DFT results

CsRbGe₂Cl₆ (Pm) was studied in DFT (PBE) (remark: doubtful: it includes the strain energy of another functional's geometry), where its ΔE_mix vs. P21/m RbGeCl₃ and P21/m CsGeCl₃ equals 1.787 meV atom⁻¹.

Antimony on the magnesium site in ordered Mg₀.₅Zn₀.₅O (R-3m) (in-plane biaxial strain of -1.6%, (0001) orientation (pseudocubic {111}), 1-in-7 substitution) was studied in DFT (PBE), where its substitutional energy equals 7.62 eV.

MnCo2Ni (Pmm2) was studied in SevenNet-0 (machine-learned potential) (remark: without LO-TO splitting), where its highest-frequency Γ mode without LO–TO splitting equals 260 cm-1.

AuIn₂ (P4/nmm) was studied in DFT (PBE) (remark: doubtful), where its electronic density of states near the Fermi level (within about 0.4 eV) equals 0.374 states/eV per atom.

PtNiGeSi (P2₁/m) was studied in MACE-MPA-0 (machine-learned potential), where its lowest ω_opt(Γ) (< 0 if imaginary) equals 76.44 cm-1.

Neutral interstitial oxygen in Th₂SiGeO₈ (I-4m2) (supercell of 48 atoms) was studied in HSE03, where its calculated largest Eg near the Fermi energy equals 5.991 eV and its calculated energy gap between occupied and unoccupied states equals 5.991 eV.

Within r2SCAN+rVV10, a nanosheet of LaBiO₂I₂ (P4mm) (1L) is found to have an enthalpy of formation of -2.17 eV per atom.

Within MACE-MPA-0 (machine-learned potential), the (001) surface of AgFeAs (P4/nmm) (12.2 Å film) is found to have a γ_surf of 0.55 J/m^2.

The (11-20) surface of InGa2As2Sb (P3m1) (6.4 Å film) was studied in r2SCAN meta-GGA, where its avg. NN distance rNN equals 2.528 Å, its height difference between the highest and lowest nuclei in the film equals 5.279 Å and its min. internuclear distance equals 2.430 Å.

A (001) slab of WRuO₄ (P-42₁m) (17.0 Å thick layer) was studied in RPBE, where its VBM depth below vacuum equals 5.19 eV.

Within r2SCAN meta-GGA, the neutral boron interstitial in rock-salt HfC (Fm-3m) (supercell of 32 atoms) is found to have an electronic density of states near the Fermi level (within about 0.4 eV) of 0.166 states/eV per atom.

α-Si3N4 (P31c) was studied in PBE+D3(BJ) (remark: doubtful: it includes the strain energy of another functional's geometry), where its enthalpy of formation equals -1.21 eV per atom. Measurements on it find a formation enthalpy of -828.7 kJ/mol (powder, 298.15 K, fluorine combustion calorimetry).